Simulation summary

Compound  Space group  System  Method  Result  lab value
Cs2ClF  P4/mmm  -  DFT (PBEsol)  elastic Debye temperature θD 146.7 K  -
hexagonal HfTaN₂ (hafnium tantalum nitride)  P6̄m2  -  DFT (PBEsol)  volume per atom 10.9 A^3/atom  -
B2 TaMo  -  on the lattice of WMo  PBEsol+SOC  density of states within about 0.2 eV of the Fermi energy 0.509 states/eV per atom  -
w-BN  -  at 7.5 GPa  DFT (PBEsol)  elastic Debye temperature θD 1930 K  BN (w-BN (wurtzite), P63mc) at ambient pressure: Debye temperature 1460 K
tetragonal SrPd₂P₂ (strontium palladium phosphide)  I4/mmm  -  DFT (PBEsol)  K0 119 GPa  -
Cu2O  Pn-3m  -  DFT (PBEsol)  K0 130 GPa  bulk modulus 112 GPa (cuprite, simple cubic, quoted earlier experiment)
Pd2CuIn  P-6m2  -  PET-OMAD-S (machine-learned potential)  volume per atom 15.6 A^3/atom  -
trigonal Y-Ag-Ir compound Y₃AgIr₂  P3̄m1  -  DFT-LDA  polycrystalline longitudinal sound velocity 4.213 km s⁻¹; isotropic aggregate VS 2.064 km s⁻¹; elastic Debye temperature θD 255.5 K  -